At the revPBE+D3 level, cubic ZrO2 shows a TO phonon frequency at Γ of 240 1/cm. Experimentally, it has a zone-centre TO phonon of 354 cm⁻¹ (fluorite). At the PBEsol+DMFT at 600 K, paramagnetic level, spinel MnFe2O4 (on the r2SCAN+U structure) shows a calculated bandgap of 4.60 eV. In experiments on MnFe2O4 (Fd-3m), the band gap is 1.5 eV (nanostructure, 6 nm, diffuse reflectance). At the rVV10 level, C15 HfZn2 (space group Fd-3m) shows a heat of formation of -0.20 eV/atom. At the DFT (PBEsol) level, titanite-type CaSi2O5 (space group C2/c) shows an elastic stiffness coefficient c33 of 356 GPa, an elastic stiffness coefficient c44 of 28.6 GPa and an elastic stiffness coefficient c66 of 91.3 GPa. According to DD-r²SCANH with spin-orbit coupling, scheelite-type SrMoO4 (space group I4_1/a) (on the r2SCAN structure) has a calculated smallest direct band-gap energy Eg,dir of 6.65 eV. At the r²SCANh level, rock-salt RbI (space group Fm-3m) shows a calculated smallest direct band-gap energy Eg,dir of 5.00 eV. In experiments on RbI (Fm-3m), the band gap is 6.15 eV (NaCl structure). According to PBE0, LiCa3OsO6 (space group R-3c) (remark: in its own antiferromagnetic order) has a net magnetic moment μ of 0.00 μ_B/atom. At the MS2 level, K2O2 (space group Cmce) shows a calculated smallest direct band-gap energy Eg,dir of 3.06 eV. At the r²SCANh level, cubic BaTiO3 (space group Pm-3m) shows a heat of formation of -3.42 eV/atom. As measured, BaTiO3 (P4mm) has a formation enthalpy of -394.8 kcal/mol. At the r²SCAN0 level, UB4 (space group P4/mbm) (remark: in its own antiferromagnetic order) shows a net magnetic moment μ of 0.00 μ_B/atom. At the PBE+D3 level, Zr5Ge3 (space group P6_3/mcm) shows a net magnetic moment μ of 0.00 μ_B/atom. According to B3LYP, rocksalt CaS (space group Fm-3m) has a TO phonon frequency at Γ of 210 1/cm. Experimentally, CaS (Fm-3m) has a zone-centre TO phonon of 229 cm⁻¹.